Computed values

DFT (LDA) run on intermetallic YAg4In (No. 216), -1% biaxial strain parallel to (001) finished: volume = 18.6 Å³ per atom
DFT-PBEsol run on MgCd2ZnS4 (P3m1) finished: volume = 22.7 Å³ per atom
SevenNet-l3i5 (machine-learned potential) run on In3N2As (Imm2) finished: volume = 19.7 Å³ per atom
PET-MAD-S 1.6 (machine-learned potential) run on zirconium molybdenum nitride (ZrMoN2) (No. 12), +0.8% biaxial strain parallel to (001) finished: volume = 11.5 Å³ per atom
optB88-vdW run on lead zirconium hafnium oxide (Pb2ZrHfO6) (No. 25) finished: volume = 14.6 Å³ per atom
optB88-vdW run on In4NPAs2 (No. 111), external pressure of 2 GPa finished: volume = 24.6 Å³ per atom
DFT-PBE run on Hf2CN (No. 166) finished: volume = 12.2 Å³ per atom
Stillinger-Weber (force field) run on ZnCd2STe2 (No. 44), -1% biaxial strain parallel to (001) finished: volume = 28.5 Å³ per atom
PET-OMAD-S (machine-learned potential) run on indium aluminum gallium arsenide (In4AlGaAs6) (No. 21) finished: volume = 26.3 Å³ per atom
PET-MAD-S 1.6 (machine-learned potential) run on AlBaSiH (No. 156) finished: volume = 21.2 Å³ per atom
PET-OMAD-S (machine-learned potential) run on K5TeCl3 (P-62m) finished: volume = 45.5 Å³ per atom
DFT-PBEsol run on cristobalite-like BPO4, +1.5% biaxial strain parallel to (001) finished: volume = 10.9 Å³ per atom; vs observed: unstrained BPO4 (I-4): volume 10.38 Å³/atom (diffraction)